Simulation summary

compound & symmetry & case & observed & method & result \\
\hline
orthorhombic Er$_3$O$_4$Br & Cmcm & - & - & PBE & atomic volume 15.6 Å3/atom \\
KSrCeBiO6 & F-43m & - & - & r²SCAN & magnetic moment per atom 0.00 μB per atom \\
monoclinic Be$_3$Ga$_2$B$_2$S$_9$ & Cc & - & - & HSE06 & calculated minimum direct band gap 4.07 eV \\
rhombohedral MnPtF$_6$ & R$\bar{3}$ & - & density = 5.64 g/cm³ (LiSbF6 type, powder) & r²SCAN & ρ$_{calc}$ 5.70 g/cm³; formation energy ΔE$_{cp}$ relative to the most competing phases -10 meV/atom; E$_{coh}$ per atom 3.88 eV per atom \\
trigonal Li$_2$MgFeH$_6$ & P$\bar{3}$m1 & - & - & HSE06 & calculated minimum direct band gap 3.49 eV \\
rhombohedral Cu$_3$CrF$_{12}$ & R$\bar{3}$ & - & - & r2SCAN+U & ρ$_{calc}$ 4.16 g/cm³; formation energy ΔE$_{cp}$ relative to the most competing phases 15 meV/atom \\
rhombohedral CoGaAl$_2$O$_6$ & R3 & - & - & PET-OMAD, quasi-harmonic to first order (on a structure that the potential relaxed and DFT didn't) & mean linear thermal expansivity at 300 K calculated with a machine-learned force field (MLFF) 6.2 10⁻⁶/K; linear thermal expansivity α averaged over 300–1000 K with a machine-learned force field 8.2 10⁻⁶/K; mean Grüneisen constant at 300 K using a machine-learned force field 1.32; linear thermal expansion coefficient along the a axis at 300 K from a machine-learning potential 5.4 10⁻⁶/K; MLIP-predicted axial thermal expansion coefficient α$_b$ at 300 K 5.4 10⁻⁶/K; MLIP-predicted c-axis CTE at 300 K 7.8 10⁻⁶/K \\
MgBeC & P63/mmc & - & - & r²SCAN & electronic contribution to the dielectric constant from r2SCAN 10.61 \\
MgZn3Se4 & I-42m & - & - & HSE06 & ΔE$_f$ -1.00 eV per atom \\
cubic MgZn$_3$Te$_4$ & P$\bar{4}$3m & - & - & r2SCAN+rVV10 & magnetic moment per atom 0.00 μB per atom \\
orthorhombic CrFeB & Ima2 & - & - & PBE & ρ$_{calc}$ 7.38 g/cm³; formation energy ΔE$_{cp}$ relative to the most competing phases 10 meV/atom; E$_{coh}$ per atom 5.44 eV per atom; total density of states (TDOS) at E$_F$ 0.61 per eV per atom \\
monoclinic sodium metasilicate & C2/m & - & - & r²SCAN & magnetic moment per atom 0.00 μB per atom \\
monoclinic CuBr$_2$Cl$_4$ & C2/m & - & - & PBE & atomic volume 42.6 Å3/atom \\
B2 LuRh & - & - & - & r²SCAN & ρ$_{calc}$ 12.46 g/cm³; E$_{coh}$ per atom 5.90 eV per atom; total density of states (TDOS) at E$_F$ 0.32 per eV per atom \\
hexagonal mercuric oxide & P6$_3$/mmc & - & HgO (Imm2): volume = 16.13 Å³/atom (diffraction) & r2SCAN+rVV10 & atomic volume 14.4 Å3/atom \\
orthorhombic RbVO$_2$ & P2$_1$2$_1$2$_1$ & - & - & r2SCAN+U & maximum on-site magnetic moment 1.48 Bohr magnetons \\
monoclinic MnO(OH)·H$_2$O & P2$_1$ & - & Mn(OH)3 (phase not stated): formation enthalpy = -221 kcal/mol (298 K) & r²SCAN & ΔE$_f$ -1.39 eV per atom \\
tetragonal La$_3$MoN$_5$ & I4/mcm & - & - & r²SCAN & ρ$_{calc}$ 6.85 g/cm³; formation energy ΔE$_{cp}$ relative to the most competing phases 9 meV/atom; E$_{coh}$ per atom 5.99 eV per atom \\
hexagonal TaVH$_2$Se$_4$ & P$\bar{6}$m2 & gap: HSE06, wavelength: 589, thickness: 500 & - & r2SCAN+rVV10 & calculated Kane energy at the minimum direct band gap 0.10 eV \\
rhombohedral AlGe$_2$As$_3$ & R3m & - & - & r²SCAN & atomic volume 22.8 Å3/atom \\
tetragonal CsLuTe$_2$ & I4/mcm & - & - & r2SCAN+rVV10 & magnetic moment per atom 0.00 μB per atom \\
rhombohedral Mg$_2$AlSbO$_6$ & R3 & - & - & r²SCAN & shear modulus G 100.4 GPa; elastic modulus 252 GPa \\
Cs2CuO2 & Immm & - & - & r2SCAN+rVV10 & calculated minimum direct band gap 1.24 eV \\
tetragonal triiron boride & I$\bar{4}$ & - & - & r²SCAN & ΔE$_f$ -0.14 eV per atom \\